PBE0-1/3 run on Rb₂VCl₃F (Immm), uniaxial strain ε = +1.6% along [001] (remark: not the ground state) finished: largest single-site spin moment (m_max) = 2.696 μB
hybrid DFT (HSE06) run on LiMnCl₆ (C2/m), lattice fixed to that of LiTcCl₆ finished: largest single-site spin moment (m_max) = 3.279 μB
rVV10 run on MoVTe₄ (P6̄m2), uniaxial strain ε = -4.5% along [11̄00] finished: largest single-site spin moment (m_max) = 1.008 μB, strain energy per atom = 15.58 meV per atom, longitudinal stress in uniaxial tension (+) or compression (−) = -4.067 GPa
r2SCAN+rVV10 run on Rb₂MnI₄ (I4/mmm), -1.5% isotropic strain within the (001) plane finished: largest single-site spin moment (m_max) = 4.570 μB
HISS run on VSn3S5Se3 (Pm) finished: largest single-site spin moment (m_max) = 1.293 μB
MS0 run on AgMn₂InTe₄ (I4̄2m) finished: largest single-site spin moment (m_max) = 4.341 μB
HISS run on Rb2VF4 (I4/mmm) finished: largest single-site spin moment (m_max) = 2.458 μB
hybrid DFT (HSE06) run on Ba2Cu2CoO2S2 (I4/mmm), at 3 GPa finished: largest single-site spin moment (m_max) = 2.422 μB [experiment: Ba2Cu2CoO2S2 (I4/mmm) at ambient pressure: ordered moment = 4.5 μB (for Co, 5 K, powder neutron diffraction)]
r2SCAN+rVV10 run on ZnRhF₆ (R3̄), +2.4% biaxial strain in (0001), no Poisson relaxation finished: largest single-site spin moment (m_max) = 0.643 μB
HSEsol run on CoCu₄Sn (F4̄3m) (remark: not the ground state; doubtful) finished: largest single-site spin moment (m_max) = 2.021 μB
HSE12 run on CuCrSe2 (R3m), at 5 GPa finished: largest single-site spin moment (m_max) = 3.099 μB
hybrid DFT (HSE06) run on LiRuF₆ (P312), -1.2% isotropic strain within the (0001) plane finished: largest single-site spin moment (m_max) = 1.891 μB, strain energy per atom = 0.670 meV per atom, average in-plane stress (tensile positive) = -0.795 GPa